We ran rMS-RPBEl on CaAgIn (I4/mmm) and found that its formation energy is -0.37 eV per atom.

We ran rev-vdW-DF2 on Y2RhSi (Amm2) and found that its formation energy is -0.84 eV per atom.

When Be2Si2BiSb3 (C2) is calculated with PBEsol, the formation energy is 0.15 eV per atom.

We ran revTPSS on ScAgTe2 (R3m) (remark: doubtful: it includes the strain energy of another functional's geometry) and found that its formation energy is -0.77 eV per atom.

We ran PBEsol on Cs2CaCdSb2 (P-4m2) and found that its formation energy is -0.66 eV per atom.

We ran LDA on MgTlBiCl6 (P312) (remark: doubtful: it relaxed to a cell whose proportions differ from the given one's by over 8%) and found that its formation energy is -1.49 eV per atom.

When LaMnSi (P4/nmm) is calculated with r2SCAN+D3(BJ), the formation energy is -0.54 eV per atom.

In the lab, TiRu (Pm-3m) shows a formation enthalpy of -154 kJ/mol (by calorimetry). We ran r2SCAN on TiRu (P4/mmm) and found that its formation energy is -0.85 eV per atom.

We ran SOGGA on LaPt2In2B (P4/mmm) and found that its formation energy is -0.48 eV per atom.

We ran HSE06 on Mg2Mn2SiGe (Imma) (remark: not the ground state) and found that its formation energy is -0.18 eV per atom.

When HfSn2GeO8 (Immm) is calculated with r2SCAN, the formation energy is -2.27 eV per atom.

We ran r2SCAN on LaBiGa2O6 (Imm2) and found that its formation energy is -2.29 eV per atom.

We ran HSE06 on W3Al2Si4 (C2) (remark: doubtful: it includes the strain energy of another functional's geometry) and found that its formation energy is -0.31 eV per atom.

We ran LDA on PtSiGe (Pmn2_1) and found that its formation energy is -0.45 eV per atom.

When Zr4TiNb3Ge4 (I-42m) is calculated with r2SCAN+SOC, the formation energy is -0.78 eV per atom.

When In3GaP3Bi (Pmm2) is calculated with r2SCAN, the formation energy is -0.24 eV per atom.

We ran PET-MAD-S 1.6 (machine-learned potential) on LiYS2 (P4/mmm) and found that its formation energy is -2.09 eV per atom.

We ran r2SCAN+rVV10 on Rh2AuGe (P4/mmm) and found that its formation energy is -0.09 eV per atom.

When Mg2Cd4SeSTe4 (C2) is calculated with rev-vdW-DF2 (remark: doubtful: it includes the strain energy of another functional's geometry), the formation energy is -0.53 eV per atom.

When Cd2Be2STe3 (P3m1) is calculated with vdW-DF3-opt1, the formation energy is -0.33 eV per atom.

We ran PBEsol on Pb3SnO (Pm-3m) and found that its formation energy is -0.34 eV per atom.

We ran N12 on LaAgTe2 (P2_12_12_1) and found that its formation energy is -0.92 eV per atom.

We ran r2SCAN on PtNi2Al3 (P4/mmm) and found that its formation energy is -0.77 eV per atom.

We ran PBEsol on AlCdPt2In2 (P-4m2) and found that its formation energy is -0.49 eV per atom.

We ran r2SCAN+SOC on BaCu2InS4 (I222) (remark: doubtful: it includes the strain energy of another functional's geometry) and found that its formation energy is -0.96 eV per atom.

When MgTiRuIr (F-43m) is calculated with r2SCAN, the formation energy is -0.65 eV per atom.

We ran HSE06 on CaBiO2I (I4mm) and found that its formation energy is -1.86 eV per atom.

We ran TM on CaPtP (I41md) and found that its formation energy is -1.06 eV per atom.

We ran r2SCAN on Mg2Sc3Ag (P4/mmm) and found that its formation energy is -0.13 eV per atom.

When NaIn3Sb2Te2 (P-4m2) is calculated with optB86b-vdW, the formation energy is -0.28 eV per atom.

We ran revTPSS on Ti3Mo2Pd (P4/mmm) (remark: doubtful: it includes the strain energy of another functional's geometry) and found that its formation energy is -0.29 eV per atom.

When SrYAgSe3 (C2/m) is calculated with r2SCAN+SOC (remark: doubtful: it includes the strain energy of another functional's geometry), the formation energy is -1.75 eV per atom.